r²SCAN gives the (221) facet of L12 MnZn₃ a specific surface energy of 1.28 J/m². r²SCAN gives Mn4 O12 Sm3 Sr1 (space group Pm) an average volume per atom of 11.4 A^3/atom. r²SCAN predicts that Se1 Si2 (space group Cmcm) has an average volume per atom of 23.6 A^3/atom. r²SCAN predicts that Fe5Si3 (space group R-3m) has a ΔHf of -0.23 eV per atom. When Fe5Si3 (P63/mcm) is measured, the formation enthalpy is -245 kJ/mol (298 K). PBEsol+DMFT at 600 K with a fixed double counting, paramagnetic predicts that B1 Fe1 Si1 (space group C2/m) has a DMFT-calculated electronic gap of the paramagnet of 0.0 eV, a ratio of the DMFT effective mass to the band mass of 2.03, a γ_DMFT per f.u. of 13.7 mJ/(mol K²), a max. local √⟨m_z²⟩ (DMFT) of 1.70 μ_B and a maximum persistent local moment μ_loc (one Cartesian component, paramagnetic DMFT) of 0.50 μ_B. r²SCAN gives Mg2 Sb2 Sr1 (space group P3̄m1) a mass per unit volume of 4.15 g/cm3, a ΔE vs. competing phases of -119 meV per atom and an atomization energy per atom of 3.00 eV per atom. Measurements on it find a density of 4.2 g/cm³ (Al2CaSi2 type, X-ray density). r2SCAN+U gives perovskite KVF3 (space group Pm-3m) a maximum local magnetic moment of 2.26 μ_B, a spontaneous magnetization of 0.00 T and a magnetic energy difference ΔE = E_other − EFM (lowest-energy other order) of -36 meV per magnetic atom. PBEsol gives LaScGe (space group I4/mmm) a mass per unit volume of 5.72 g/cm3, a ΔE vs. competing phases of 9 meV per atom and a N(EF) of 1.35 per eV per atom. r²SCAN gives Co2 Na1 S4 (space group Pm) a ΔHf of -0.62 eV per atom. r²SCAN predicts that AcNbO4 (space group I41/a) has a mass per unit volume of 6.94 g/cm3, a ΔE vs. competing phases of -105 meV per atom and an atomization energy per atom of 6.98 eV per atom. HSE06 gives Ag2 Hf1 K2 Te4 (space group C222) a computed energy gap of 1.99 eV. r2SCAN+rVV10 predicts that H1 N3 Si2 (space group Cmc2₁) has a ΔHf of -1.14 eV per atom. PBEsol+DMFT at 600 K with a fixed double counting gives Heusler Fe₂TiAl a magnetic-ion contribution to the states at the poorer edge of the DMFT gap (0 if there is no gap or a wide band sets it) of 0.00 % and a mean persistent Fe moment (DMFT) of 0.46 μ_B. r2SCAN+U predicts that RbMnF4 (space group P21/c) has an incompressibility of 42 GPa. Experimentally, it has a bulk modulus of 49 GPa (powder, 295 K, energy-dispersive X-ray diffraction under pressure). G0W0 with the Bethe-Salpeter equation (from r2SCAN) predicts that monoclinic AlNbO4 (space group C2/m) (remark: estimated for the indirect exciton, with the direct one at 4.91 eV) has a computed Eg^opt (G0W0+BSE) of 4.69 eV. r²SCAN gives the (201) facet of B2 Mo3 (space group P4/mbm) a work function Φ of 4.69 eV. G0W0 from r2SCAN, with r2SCAN's spin-orbit correction predicts that S4 Se1 Zn5 (space group P3m1) (light: 450, lifetime: 1, gap: G0W0, bands: semilocal) has a computed energy gap of the cell's light-absorbing material of 3.03 eV. HSE06 predicts that Bi2 O5 (space group C2/c) has a computed energy gap of 0.40 eV. HSE06 gives La3InO6 (space group Cmc21) a computed min. direct gap of 4.41 eV. HSE06 without dispersion (on r2SCAN+rVV10's structures) gives Se1 Si1 (space group Cmc2₁) (scheme: MBD, parts: layers) an exfoliation energy (HSE06, no vdW correction) of -1.6 meV Å⁻². r2SCAN+rVV10 gives the (112̄6) facet of Cd5 Se1 Te4 (space group R3m) a specific surface energy of 0.52 J/m². r²SCAN gives Pd1 Sb1 Sr1 (space group Pnma) a magnetic moment of 0.00 Bohr magnetons per atom. r²SCAN gives Co1 Hf5 Sn3 (space group P6₃/mcm) an elastic shear modulus of 70 GPa and an elastic modulus of 177 GPa. r²SCAN predicts that Cr3 K1 S5 (space group C2/m) has a magnetic moment of 0.00 Bohr magnetons per atom.